According to r²SCAN+U, Mn₃Cr₃O₈ [C2/m] has a G-modulus of 61 GPa and a Young's modulus E of 164 GPa.

At the r2SCAN level, Ni₆ZnSn [P6̄m2] shows a bulk modulus of 184 GPa.

At the r²SCAN+U level, Sr₃Cr₂O₇ [I4/mmm] shows a ΔHf of -2.74 eV/atom.

At the r2SCAN level, Na2Sr2Ag15 [R-3m] shows a bulk modulus of 68 GPa.

At the r2SCAN level, Fe₃AlSi₂ [P6/mmm] shows a net magnetization of 0.00 Bohr magnetons per atom.

At the r2SCAN level, Hf₂ZrN [P6₃/mmc] shows a net magnetization of 0.00 Bohr magnetons per atom.

According to r2SCAN, Sc₃Hf₄N₈ [C2/m] has a ρ(300 K) of 21.6 μΩ cm.

According to r2SCAN, LuNi₅ (101̄0) [P6/mmm] has a specific surface energy of 2.16 J m⁻².

At the strained cells' levels (r²SCAN, without spin-orbit coupling) level, Ag₂BeGeO₄ [Pc] (temperature: 300, bands: hse06, carriers: holes, doping: 19) shows a valence-band deformation potential of 2.3 eV.

At the r2SCAN level, ordered Hf₀.₇₅Ti₀.₂₅N [R3̄m] shows a ΔHf of -1.88 eV/atom.

According to HSE06, ordered Mg₀.₅Cd₀.₅S [P4̄m2] has a calculated Eg^dir of 3.15 eV, a D_calc of 3.47 g/cc and an energy above the convex hull of competing phases of 13 meV per atom.

According to r2SCAN, Fe₅Co₆Al (100) [I4/mmm] has a work function of 4.88 eV.

At the Boltzmann equation in the hybrid HSE06 level, Y₂HfO₅ [Cmcm] shows an off-diagonal share of the lattice thermal conductivity at 300 K in an HSE06 BTE calculation of 3.08 %, a ratio of κL along the most conductive direction to that along the least conductive at 300 K (Boltzmann transport, HSE06) of 1.58, a LTC in the most thermally resistive direction at 300 K from the phonon Boltzmann equation at the HSE06 level of 8.10 W/m-K, a mean relative phonon linewidth at 300 K (HSE06) of 1.6 % and a HSE06 lattice thermal conductivity κ_lat at 300 K, averaged over x, y and z of 10.96 W/m-K.

According to r²SCAN+rVV10, Ba3GaO [Pm-3m] has a bulk modulus of 37 GPa.

At the a fit to the RPA's screening (on r²SCAN's bands) level, La₃InTe₆ [Cmc2₁] shows an inverse screening length of 1.17 Å⁻¹.

According to r²SCAN+rVV10, Lu₂NiSn₂ [C2/m] has a D_calc of 9.92 g/cc, an energy above the convex hull of competing phases of 28 meV per atom, an E_coh per atom of 4.88 eV/atom and a total density of states (TDOS) at EF of 0.65 per eV per atom.

According to evGW0, Zn₃BeSe₄ [I4̄2m] has a calculated E_gap of 3.55 eV.

According to r2SCAN, HoNi₃Be₂ [P6/mmm] has a D_calc of 8.28 g/cc, an energy above the convex hull of competing phases of -24 meV per atom and a total density of states (TDOS) at EF of 0.42 per eV per atom.

At the r2SCAN level, Y₂Al₂Sn₃ [C2/m] shows a direction-averaged CLTE at 300 K (full QHA with r2SCAN) of 13.2 ppm/°C and a proportion of the positive part of the thermal expansion coefficient α at 300 K cancelled by phonons with Grüneisen parameter γ < 0, from the r2SCAN functional of 0.00 %.

According to HSE06, beta-niobium oxynitride has a calculated E_gap of 2.69 eV. Experimentally, NbON (P21/c) has a band gap of 2.1 eV (film).

At the r2SCAN level, Sc₂FeSi₂ [C2/m] shows a width of the photon-energy interval showing hyperbolic behaviour of 0.00 eV, a C*ab of 3, a CIE 1976 lightness (L*) of 74, a CIELAB red–green component of 2, a CIELAB yellow-blue coordinate b* of 3 and a lowest of the three principal plasma energies of 1.02 eV.

At the HSE06+D3 level, Bi₅Nb₃O₁₅ [Pnc2] shows a calculated Eg^dir of 2.71 eV, a calculated Eg^SOC of 2.80 eV, a D_calc of 8.18 g/cc and an energy above the convex hull of competing phases of 14 meV per atom.

At the r2SCAN level, Heusler Fe₂TiSn (111) [Fm3̄m] shows a work function of 4.47 eV.

According to r²SCAN+rVV10, ordered Mg₀.₂Zn₀.₈S [I4̄] has a ΔHf of -1.10 eV/atom.

At the r2SCAN level, ordered Hf₀.₇₅Zr₀.₂₅C [Pm3̄m] shows a ΔHf of -1.07 eV/atom.

According to PBEsol, Ba₂Bi₃ [Immm] has a ΔHf of -0.82 eV/atom.

At the r²SCAN+rVV10 level, Sc₂InC (101̄2) [P6₃/mmc] shows a specific surface energy of 1.52 J m⁻².

According to r²SCAN+rVV10, the (10-2) surface of GeAsTe3 [P21/m] has a specific surface energy of 0.29 J m⁻².

According to HSE06 with spin-orbit coupling where it matters, Ag₂CrCl₆ [P1̄] (remark: without spin-orbit coupling) has a me* of 2.98 m_0.

At the r²SCAN+rVV10 level, MgZnSe2 [P-4m2] shows a cell volume per atom of 24.2 Å³ per atom.

According to r2SCAN, cadmium metaarsenate (CdAs₂O₆) [P3̄1m] has a calculated Eg^dir of 3.35 eV.

At the r2SCAN level, CoInF6 [R-3] shows a ΔHf of -2.47 eV/atom.